Computed values

Task: estimate the r2SCAN+U result for LiNbO3-type FeScO3.
Answer: theoretical change in the smallest direct energy gap per unit volumetric strain -1.38 eV, log-log slope of magnetic moment versus volume 0.13 and inverse volume compressibility 193 GPa

Task: estimate the r2SCAN result for SrGe (space group Pnma).
Answer: bare Drude plasma energy 2.13 eV, minimum unscreened plasma energy over polarizations 1.62 eV, energy of the lowest-lying plasmon 12.05 eV, fraction of incident sunlight absorbed by an opaque specimen 61 %, luminous transmittance of a 10 nm thick film 24 % and hyperbolic bandwidth 0.00 eV

Task: estimate the r2SCAN+rVV10 result for RbCeSeS (space group No. 160).
Answer: ab-plane hole mass 28 m₀

Task: estimate the r2SCAN result for YRh2Zn2 (space group No. 127).
Answer: ρλ product along the least favorable axis 33.6 ×10⁻¹⁶ Ω m²

As measured, Cs2WBr6 (Fm-3m) has a volume of 34.34 Å³/atom (diffraction).
Q: What does r2SCAN+U+rVV10 give for cesium hexabromotungstate(IV) (space group No. 225)?
A: The V/N is 33.8 A^3/atom.

Q: What does HSE06 give for Rb3TlMn2Cl9 (space group No. 164)?
A: The theoretical energy band gap is 0.19 eV.

Q: What does r2SCAN give for Sr2GeN2 (space group No. 64)?
A: The interband contribution to ε2 at 0.5 eV is 17, the interband contribution to ε2 at 0.75 eV is 6.0, the interband contribution to ε2 at 1 eV is 2.0, the interband contribution to ε2 at 1.25 eV is 0.71, the interband contribution to ε2 at 1.5 eV is 0.85 and the interband contribution to ε2 at 2 eV is 1.9.

Q: What does r2SCAN give for TiTa4Nb3 (space group No. 47) (remark: metallic, and in good metals electrons carry most of the heat)?
A: The K/G is 3.81, the longitudinal sound velocity is 4.41 km s⁻¹, the transverse sound velocity is 1.94 km s⁻¹, the vm is 2.20 km s⁻¹, the θ_Debye is 250 K and the minimum lattice contribution to the thermal conductivity is 0.68 W/m·K.